Computed values

PBE run on LiTaO3 (space group C2/c) finished: lattice constant a = 5.611 Å, unit-cell edge length b = 8.872 Å, lattice parameter c = 9.983 Å, crystallographic density Dx = 6.318 g/cm3, average nearest-neighbor distance = 1.974 Å, ∠(a, c) of the conventional cell = 93.55 deg [experiment: LiTaO3 (R3c): density 7450 kg/m³ (single crystal, trigonal 3m)]
PBE run on HfZr2NbO8 (space group I-4), -3% uniaxial strain along [001] finished: lattice constant a = 5.118 Å, lattice parameter c = 10.17 Å, crystallographic density Dx = 7.251 g/cm3, average nearest-neighbor distance = 2.044 Å, shortest Nb–neighbor distance in the first coordination shell = 1.987 Å, distance from niobium to the furthest atom in its first coordination sphere = 1.987 Å
r2SCAN run on Sn2InCu3Ag2 (space group Pm), external pressure of 4.5 GPa finished: lattice constant a = 5.291 Å, unit-cell edge length b = 4.127 Å, lattice parameter c = 6.340 Å, crystallographic density Dx = 9.170 g/cm3, average nearest-neighbor distance = 2.623 Å, shortest In–neighbor distance in the first coordination shell = 2.694 Å
PBEsol run on Pt6GeSi2 (space group P31m), external pressure of 6 GPa finished: lattice constant a = 6.570 Å, lattice parameter c = 3.451 Å, crystallographic density Dx = 16.72 g/cm3, average nearest-neighbor distance = 2.425 Å, shortest Pt–neighbor distance in the first coordination shell = 2.353 Å, distance from platinum to the furthest atom in its first coordination sphere = 2.850 Å
PBE run on TiO2 (space group P3221) finished: lattice constant a = 5.756 Å, lattice parameter c = 6.324 Å, crystallographic density Dx = 2.193 g/cm3, average nearest-neighbor distance = 1.822 Å, shortest Ti–neighbor distance in the first coordination shell = 1.822 Å, distance from titanium to the furthest atom in its first coordination sphere = 1.822 Å [experiment: TiO2 (rutile, P42/mnm): density 4.25 g/cm³ (from X-ray cell)]
rev-vdW-DF2 run on ReVSe4 (space group P-6m2), external pressure of 6 GPa finished: lattice constant a = 3.225 Å, lattice parameter c = 11.89 Å, crystallographic density Dx = 8.579 g/cm3, average nearest-neighbor distance = 2.483 Å, shortest V–neighbor distance in the first coordination shell = 2.444 Å, distance from vanadium to the furthest atom in its first coordination sphere = 2.444 Å
PBEsol run on ZrBaO3 (space group P63/mmc) finished: lattice constant a = 5.973 Å, lattice parameter c = 14.74 Å, crystallographic density Dx = 6.051 g/cm3, average nearest-neighbor distance = 2.220 Å, minimum Zr–neighbor distance d_min = 2.028 Å [experiment: ZrBaO3 (perovskite type, Pm-3m): density 6.232 g/cm³ (X-ray cell volume)]
PBE run on AuCoMoTi (space group P4mm) finished: lattice constant a = 3.167 Å, lattice parameter c = 5.989 Å, crystallographic density Dx = 11.05 g/cm3, average nearest-neighbor distance = 2.625 Å, shortest Au–neighbor distance in the first coordination shell = 2.733 Å, distance from gold to the furthest atom in its first coordination sphere = 3.182 Å
r2SCAN run on Zr3CN (space group R-3), uniaxial strain ∥ [0001]: +1.6% finished: lattice constant a = 5.676 Å, lattice parameter c = 16.23 Å, crystallographic density Dx = 6.595 g/cm3, average nearest-neighbor distance = 2.299 Å, shortest N–neighbor distance in the first coordination shell = 2.299 Å, distance from nitrogen to the furthest atom in its first coordination sphere = 2.330 Å
PBEsol run on InBN2 (space group P3m1) finished: lattice constant a = 3.034 Å, lattice parameter c = 5.181 Å, crystallographic density Dx = 6.175 g/cm3, average nearest-neighbor distance = 1.701 Å
PBEsol run on ordered ZnS0.5Te0.5 (space group R3m) finished: lattice constant a = 4.047 Å, lattice parameter c = 19.86 Å, crystallographic density Dx = 5.137 g/cm3, average nearest-neighbor distance = 2.400 Å
r2SCAN run on BiTi2LaO6 (space group R32), biaxially strained by -0.8% in the (0001) plane finished: lattice constant a = 5.644 Å, lattice parameter c = 13.23 Å, crystallographic density Dx = 7.364 g/cm3, average nearest-neighbor distance = 2.087 Å, shortest La–neighbor distance in the first coordination shell = 2.435 Å, distance from lanthanum to the furthest atom in its first coordination sphere = 2.769 Å
r2SCAN run on NbLa3O7 (space group Cmcm) finished: lattice constant a = 11.18 Å, unit-cell edge length b = 7.556 Å, lattice parameter c = 7.777 Å, crystallographic density Dx = 6.283 g/cm3, average nearest-neighbor distance = 2.159 Å, shortest Nb–neighbor distance in the first coordination shell = 1.992 Å [experiment: a = 11.176, b = 7.639, c = 7.761 Å (polycrystal, X-ray diffraction, on the paper's own axes)]
PBEsol run on monoclinic HfO2 (space group P21/c), external pressure of 7.5 GPa finished: lattice constant a = 4.984 Å, unit-cell edge length b = 5.153 Å, lattice parameter c = 5.109 Å, crystallographic density Dx = 10.78 g/cm3, average nearest-neighbor distance = 2.043 Å [experiment: HfO2 (P21/c): a = 5.117, b = 5.175, c = 5.291 Å (on the paper's own axes); HfO2 (monoclinic, baddeleyite type, P21/c) at ambient pressure: density 10.108 g/cm³ (298 K, X-ray density)]
PBEsol run on Ti2NbWCo8 (space group Pmm2), +1% biaxial strain in the (010) plane finished: lattice constant a = 4.689 Å, unit-cell edge length b = 4.609 Å, lattice parameter c = 6.637 Å, crystallographic density Dx = 9.771 g/cm3, average nearest-neighbor distance = 2.442 Å, shortest W–neighbor distance in the first coordination shell = 2.712 Å
r2SCAN run on YInF6 (space group P4/mmm) finished: lattice constant a = 4.255 Å, lattice parameter c = 8.470 Å, crystallographic density Dx = 3.440 g/cm3, average nearest-neighbor distance = 2.099 Å, shortest In–neighbor distance in the first coordination shell = 2.051 Å, distance from indium to the furthest atom in its first coordination sphere = 2.128 Å
LDA run on ordered AlAs0.5P0.5 (space group P-4m2), uniaxial strain ∥ [001]: -3% finished: lattice constant a = 3.954 Å, lattice parameter c = 5.365 Å, crystallographic density Dx = 3.165 g/cm3, average nearest-neighbor distance = 2.376 Å, shortest P–neighbor distance in the first coordination shell = 2.362 Å, distance from phosphorus to the furthest atom in its first coordination sphere = 2.362 Å
PBEsol run on Sn3S2Se (space group P-3m1), uniaxial strain ∥ [11-20]: -0.5% finished: lattice constant a = 4.110 Å, lattice parameter c = 10.09 Å, crystallographic density Dx = 5.637 g/cm3, average nearest-neighbor distance = 2.890 Å, shortest S–neighbor distance in the first coordination shell = 2.876 Å, distance from sulfur to the furthest atom in its first coordination sphere = 2.882 Å
PBE run on CdPtC2 (space group P4/nmm), external pressure of 10 GPa finished: lattice constant a = 3.848 Å, lattice parameter c = 6.954 Å, crystallographic density Dx = 10.69 g/cm3, average nearest-neighbor distance = 1.759 Å, shortest Cd–neighbor distance in the first coordination shell = 2.169 Å, distance from cadmium to the furthest atom in its first coordination sphere = 2.169 Å
PBEsol run on CuKO (space group I4/mmm) finished: lattice constant a = 9.213 Å, lattice parameter c = 5.473 Å, crystallographic density Dx = 3.392 g/cm3, average nearest-neighbor distance = 2.108 Å [experiment: a = 9.35, c = 5.44 Å (diffraction); CuKO (KAgO type, I-4m2): density 3.32 g/cm³ (X-ray density)]
PBEsol run on face-centered cubic Au, external pressure of 16 GPa finished: lattice constant a = 3.983 Å, crystallographic density Dx = 20.70 g/cm3, average nearest-neighbor distance = 2.817 Å, shortest Au–neighbor distance in the first coordination shell = 2.817 Å, distance from gold to the furthest atom in its first coordination sphere = 2.817 Å, (V − V0)/V0 = -7.082 % [experiment: Au (ccp, Fm-3m) at ambient pressure: density 19.32 g/cm³ (293 K); Au (fcc, Fm-3m) at ambient pressure: a = 4.079 Å (298 K, X-ray diffraction)]
PBEsol run on neighborite (MgNaF3), uniaxial strain ∥ [100]: +4.5% finished: lattice constant a = 5.742 Å, unit-cell edge length b = 7.593 Å, lattice parameter c = 5.269 Å, crystallographic density Dx = 3.016 g/cm3, average nearest-neighbor distance = 2.046 Å, shortest Na–neighbor distance in the first coordination shell = 2.281 Å [experiment: MgNaF3 (Pnma): a = 5.484, b = 7.651, c = 5.345 Å (200 K, diffraction, on the paper's own axes); unstrained MgNaF3 (neighborite, perovskite type, Pcmn, Pnma): density 3.058 g/cm³ (X-ray density)]
PBE run on body-centered cubic Mo finished: lattice constant a = 3.159 Å, crystallographic density Dx = 10.10 g/cm3, average nearest-neighbor distance = 2.736 Å, minimum Mo–neighbor distance d_min = 2.736 Å [experiment: a = 3.147 Å (bcc, 298 K), density 10.22 g/cm³ (at STP)]
PBE run on In2Ni3 (space group R-3m) finished: lattice constant a = 5.289 Å, lattice parameter c = 19.37 Å, crystallographic density Dx = 8.613 g/cm3, average nearest-neighbor distance = 2.605 Å, shortest In–neighbor distance in the first coordination shell = 2.649 Å, distance from indium to the furthest atom in its first coordination sphere = 2.728 Å